Calculated properties

With PBEsol+DMFT, we obtain for Fe₆Al₂SnPb₃ [Imm2] (P = 9 GPa) a maximum long-time d-shell magnetic moment in the paramagnetic phase of 1.528 μB, a max. instantaneous d moment of 2.161 μB and a quasiparticle mass enhancement factor m*/mb of 3.925. Calculations on Pb₂RuTaO₆ [P4/mmm] (biaxially strained by +2% in the (110) plane) with r2SCAN yield an average DOS within approximately ±0.2 eV of the Fermi level of 0.210 states/eV per atom, a spin polarization P close to the Fermi level of -94.74 %, a largest local magnetic moment (spin contribution) of 0.764 μB, a strain energy Es of 8.737 meV atom⁻¹ and an average in-plane normal stress (+ tensile, − compressive) of 5.449 GPa. Calculations on Co₂Ge [Pnma] (nonmagnetic calculation) with HSE06 yield an average DOS within approximately ±0.4 eV of the Fermi level of 0.420 states/eV per atom. With SevenNet-l3i5 (machine-learned potential), we obtain for Mg₆Rh₄ZnCdSi₄ [Cm] a V/N of 17 A^3/atom. With SCAN+rVV10, we obtain for FeRhAu [P4/nmm] an average DOS within approximately ±0.2 eV of the Fermi level of 0.975 states/eV per atom, a spin polarization P close to the Fermi level of -16.50 % and a largest local magnetic moment (spin contribution) of 3.169 μB. With PET-OMat-S (machine-learned potential), we obtain for K₂Cu₂CrTe₄ [C2/m] (remark: without LO-TO splitting) a highest phonon wavenumber at q = 0 (without LO–TO splitting) of 208 cm^-1. Calculations on MoFe₂B₄ [Immm] with LDA yield a magnetic moment of 0.2 μB per atom. With rMS-RPBEl, we obtain for Ti₃Co₄Ag [R3̄m] an average DOS within approximately ±0.2 eV of the Fermi level of 0.797 states/eV per atom. Calculations on hexagonal HfB₂ with MGGAC yield a reflectance at 589 nm of 51.57 %, a refractive index n (λ = 589 nm) of 3.464, a 589 nm extinction coefficient of 2.947, a refractive index n (λ = 193 nm) of 1.939 and a 193 nm extinction coefficient of 1.840. Calculations on CdInSbTe [R3m] with r2SCAN yield a V/N of 35 A^3/atom. With PET-MAD-S 1.6 (machine-learned potential), we obtain for stannite Cu₂CdSnSe₄ [I4̄2m] (shear strain of +6.75% between the [100] and [001] directions) a strain energy Es of 10.40 meV atom⁻¹ and a shearing stress (τ) of 2.014 GPa. Calculations on Mg2AlTaO6 [R3] with HSE06 yield a computed minimum direct band gap of 6.357 eV and a reciprocal of the direction-averaged inverse hole effective mass of 1.681 mₑ. When C8H6N2O2S4 (P-1) is measured, a = 4.733, b = 5.627, c = 10.879 Å (single crystal, 298 K, single-crystal X-ray diffraction, on the paper's own axes). With HSE06+D3, we obtain for C₈H₆N₂O₂S₄ [P1̄] (P = 1.5 GPa) a unit cell dimension a of 4.645 Å, a unit-cell parameter b of 5.385 Å, a c-axis lattice parameter of 10.33 Å, a crystallographic density Dx of 1.901 g/cm³, a mean nearest-neighbour distance of 1.291 Å and a shortest center-to-vertex distance in the S coordination polyhedron of 1.627 Å. Calculations on Zr2PdCu [P4/mmm] (-1% uniaxial strain along [110]) with BEEF-vdW yield an average DOS within approximately ±0.2 eV of the Fermi level of 1.182 states/eV per atom, a mean magnitude of the group velocity on the Fermi surface of 3.018 10⁵ m/s, a strain energy Es of 0.434 meV atom⁻¹ and a uniaxial stress σ (positive in tension) of -0.810 GPa. With BLYP, we obtain for Sc₃In₂N₅ [Immm] a computed minimum direct band gap of 1.129 eV. With PBEsol, we obtain for CrPt₄Ni₃ [I4/mmm] (uniaxial [001] strain of -1.2%) a unit cell dimension a of 3.802 Å, a c-axis lattice parameter of 14.29 Å, a crystallographic density Dx of 16.20 g/cm³, a mean nearest-neighbour distance of 2.599 Å, a shortest center-to-vertex distance in the Ni coordination polyhedron of 2.597 Å and a first-shell Ni bond distance (max.) of 2.689 Å. Calculations on Mg2OS [Pmmn] with r2SCAN yield a formation energy of -2.3 eV/atom. Calculations on LiZn₂SbSe₄ [I4̄2m] with r2SCANh yield a computed band gap of 1.5 eV. Calculations on Mg₂VO₃ [Immm] (uniaxial [010] strain of +1%) with HSE06 yield a unit cell dimension a of 2.960 Å, a unit-cell parameter b of 4.296 Å, a c-axis lattice parameter of 9.028 Å, a crystallographic density Dx of 4.269 g/cm³, a mean nearest-neighbour distance of 2.090 Å and a shortest center-to-vertex distance in the O coordination polyhedron of 2.070 Å. With LDA, we obtain for Zr3AlO [Cmcm] a computed band gap of 0.0 eV. Calculations on InCuFe2Se4 [I-42m] with HSE06 yield a magnetic moment of 0.0 μB per atom. Calculations on CoAg8 [I4/mmm] with PET-OMat-S (machine-learned potential) yield a formation energy of 0.2 eV/atom. With rVV10, we obtain for C₃H₅N₃O₈ [Cmc2₁] (P = 4 GPa) (remark: doubtful) a conduction-band effective mass of 6.42 mₑ. With LDA, we obtain for Sn₂Sb₂Te₃S₂ [Cm] (biaxially strained by -1.5% in the (100) plane) a V/N of 28 A^3/atom.